First-principles data

Rb2LaBr5 in Pnma by HSEsol -> computed least direct gap 5.43 eV, density 4.28 g/cm³, energy above competing phases -34 meV/atom
Cs2MnSnCl6 in Fm-3m by r2SCAN+U -> largest atomic moment 4.48 μB, magnetisation 0.00 T, lead of parallel spins over the best other order -5 meV per magnetic atom
ordered PbTe0.5Se0.5 in R-3m by r2SCAN+rVV10 -> volume 31.6 Å³/atom
SrAcS2F in P4/nmm by r2SCAN+rVV10 -> density 5.65 g/cm³, energy above competing phases 43 meV/atom, cohesive energy 5.65 eV/atom
trirutile Cr2WO6 by r2SCAN+U -> shear modulus 114.9 GPa, Young's modulus 296 GPa
MnP2O6 in C2 by DFT-PBE -> computed band gap 3.04 eV
AlPO4-34 in R-3 by DFT-r2SCAN -> net magnetic moment 0.00 μB/atom
chalcopyrite CuFeS2, transition: Néel by r2SCAN fit to orders, mean field -> mean-field Néel temperature by the fit to orders 1463 K
spinel Li2MnCl4, double counting: following, kelvin: 600 by PBEsol+DMFT at 600 K, paramagnetic -> gap of the paramagnet by DMFT 5.8 eV, paramagnet's largest lasting local moment along one axis by DMFT 4.8 μB, largest instantaneous local moment along one axis by DMFT 4.86 μB
Ni6Be3Si in P4/mmm by DFT-r2SCAN -> formation energy -0.44 eV/atom
ScMoFeB2 in Cmmm by DFT-r2SCAN -> computed band gap 0.00 eV
BaMgF4 in Cmc2_1 by DFT-HSE06 -> formation energy -3.87 eV/atom
rock-salt AgBr in Fm-3m by DFT-HSE06 -> volume 24.9 Å³/atom; vs lab value: volume = 24.07 Å³/atom (diffraction)
MgMoO4 in Amm2 by DFT-HSE06 -> computed band gap 5.90 eV; vs lab value: MgMoO4 (C2/m): band gap = 4.97 eV (single crystal, optical absorption edge)
ZnCoCrO4 in P-4m2 by r2SCAN+U -> formation energy -1.84 eV/atom
LuMgAl in P-62m, treated as non-magnetic by DFT-r2SCAN -> bulk modulus 63 GPa
TeClF5 in P1 by r2SCAN+D4 -> volume 17.6 Å³/atom
BaAl2O(BO3)2 in R32 by DFT-HSE06 -> formation energy -2.96 eV/atom
KBi2CuS4 in Cmcm by r2SCAN+rVV10 -> bulk modulus 50 GPa
LiLa3Mn2O9 in P-3c1 by r2SCAN+U -> lead of parallel spins with both orders on one structure -17.1 meV per magnetic atom, change of the lead of parallel spins for each 1% more volume 1.48 meV per magnetic atom, excess volume of parallel spins over the opposed order 0.18 %, size of the moments with parallel spins over that in the opposed order 1.01
LuOCl in Pmmn by HSE06+D3 -> volume 20.2 Å³/atom
K3Cr4F12 in Pmm2 by r2SCAN+U -> formation energy -2.92 eV/atom
ullmannite-type IrSbS by DFT-HSE06 -> computed band gap 2.21 eV
Cu2HgO4 in I4_1/a by DFT-PBE -> volume 11.6 Å³/atom
LiYZrO4 in Cmc2_1 by DFT-r2SCAN -> formation energy -3.37 eV/atom
Sr2MnRuO6 in I4/m by DFT-HSE06 -> computed band gap 0.99 eV
Li4SnO4 in C2/m by DFT-r2SCAN -> volume 10.8 Å³/atom
LiLu2SbO6 in R3 by DFT-HSE06 -> volume 12.9 Å³/atom
Th3PaO8 in Cmmm by DFT-r2SCAN -> largest atomic moment 0.73 μB, magnetisation 0.00 T, lead of parallel spins over the best other order -17 meV per magnetic atom
PrRuSi2 in P2_1/m by DFT-PBE -> volume 18.9 Å³/atom; vs lab value: volume = 18.32 Å³/atom (diffraction)
PdZn in P2_13 by DFT-PBE -> net magnetic moment 0.00 μB/atom
YbCoIn5 in P4/mmm by DFT-r2SCAN -> formation energy -0.28 eV/atom